Computed values

crystal, space group, case, method, remark, result, experiment
MgCdTe2, R3m, -, HSE06@PBE, -, computed VBM–CBM gap 2.10 eV, -
AuCuGa2O4, P-6m2, -, MACE-MPA-0 (machine-learned potential), -, average volume per atom 12.1 Å^3/atom, -
fcc Ir, Fm-3m, -, GFN1-xTB (tight binding), -, VRH shear modulus G 109.2 GPa; VRH Young's modulus 279.4 GPa; stiffness matrix element C11 349.9 GPa; stiffness matrix element C12 141.9 GPa; stiffness matrix element C44 112.7 GPa; Poisson's ratio (Hill) 0.280, "shear modulus 220 GPa (fcc), Young's modulus 517 GPa (polycrystal, annealed), C11 580 GPa (single crystal, 300 K), C12 242 GPa (single crystal, 300 K), C44 256 GPa (single crystal, 300 K), Poisson's ratio 0.26 (fcc, 293 K)"
SnSi4Ge5, I-4m2, -1.2% biaxial strain in the (001) plane, DFT-PBE, -, mh* (harmonic average over directions) 0.097 m_e; energy relative to the unstrained structure 2.731 meV atom⁻¹; average of the two in-plane principal stresses (tension taken as positive) -1.591 GPa, -
TaW, Cmmm, -1.2% biaxial strain in the (100) plane, DFT-PBEsol, -, D(E) averaged from about 0.2 eV below to about 0.2 eV above EF 0.676 states/eV per atom; average Fermi velocity 6.825 10⁵ m/s; energy relative to the unstrained structure 5.706 meV atom⁻¹; average of the two in-plane principal stresses (tension taken as positive) -4.804 GPa, -
WMo3SSe7, -, sheet, WC, doubtful, ionisation energy 5.46 eV, -
BaLaCo2O6, P4/mmm, "+2% biaxial strain in the (001) plane, other dimensions held", DFT-PBEsol, doubtful, highest spin moment of any atom 1.742 μ_B; energy relative to the unstrained structure 9.805 meV atom⁻¹, -
MgZnAl4O8, F-43m, -, HSE06@PBE, -, computed minimum vertical band gap 6.384 eV, -
SiC, P-3m1, -, DFT-PBE, -, average volume per atom 10.9 Å^3/atom, SiC (R3m): volume 10.36 Å³/atom (diffraction)
Na2HfMoO6, R3, -, SCAN, -, computed VBM–CBM gap 2.18 eV, -
TaSi3C4, P3m1, -3% uniaxial strain along [11-20], DFT-PBE, -, average volume per atom 11.2 Å^3/atom, -
FeAl2F9, P-3m1, +2% biaxial strain in the (0001) plane, DFT (LDA), -, net magnetic moment μ 0.42 Bohr magnetons per atom, -
GaAlB2N4, Pmm2, -, DFT (LDA), -, average volume per atom 10.3 Å^3/atom, -
PbFeO2, P4/mmm, -, MACE-MPA-0 (machine-learned potential), doubtful: it relaxed to a cell whose proportions differ from the given one's by over 8%, stiffness matrix element C44 41.51 GPa; Poisson's ratio (Hill) 0.304; longitudinal acoustic velocity (polycrystalline average) 4.861 km s⁻¹; transverse wave speed cT in a polycrystalline solid 2.577 km s⁻¹; ΘD (elastic) 346.6 K, -
YAl2Ge2, P-3m1, -, DFT-r2SCAN, -, D(E) averaged from about 0.2 eV below to about 0.2 eV above EF 0.286 states/eV per atom, -
Ga2Al2NP3, Pm, -, DFT-PBE, doubtful, VRH shear modulus G 46.59 GPa; VRH Young's modulus 118.6 GPa; Poisson's ratio (Hill) 0.273; Vickers hardness HV from an empirical formula 7.035 GPa; longitudinal acoustic velocity (polycrystalline average) 6.622 km s⁻¹; transverse wave speed cT in a polycrystalline solid 3.702 km s⁻¹, -